Simulation summary

[r²SCAN] HfZrGe₂As₂ (space group P4mm, no. 99): DOS within ~0.2 eV of E_F = 0.321 states/eV per atom, G_Hill = 73.15 GPa, E_Hill = 182.1 GPa, C11 = 231.8 GPa, C12 = 65.11 GPa, C13 = 60.30 GPa
[optB88-vdW] γ-TiCu (space group P4/nmm), -1.5% biaxial strain in the (110) plane: mean atomic volume = 14.0 A^3/atom [experimental value: unstrained TiCu (P4/nmm): volume = 14.22 Å³/atom (diffraction)]
[SevenNet-l3i5 (machine-learned potential)] Ba₂SiS₄ (space group P2₁/m, no. 11): bulk modulus B_0 = 22 GPa
[GGA-PBEsol] CuInGeS₄ (space group I4̄, no. 82), (100) plane strained biaxially by +3%, remaining dimensions unchanged (remark: doubtful): direction-averaged optical dielectric constant = 7.915, isotropically averaged refractive index n(λ → ∞) = 2.813
[HSE06] YNaSTe (space group Cmmm, no. 65): calculated E_gap = 1.89 eV
[r²SCAN+D4] BaCa₂I₄Br₂ (space group C2, no. 5): calculated E_gap = 4.47 eV
[HSE06] Sc₃InAlN₅ (space group I4mm, no. 107): mean atomic volume = 11.1 A^3/atom
[r²SCAN+rVV10] CdZnIn₄O₈ (space group R3m, no. 160), +1.6% equibiaxial strain in (0001): calculated E_g^dir = 0.893 eV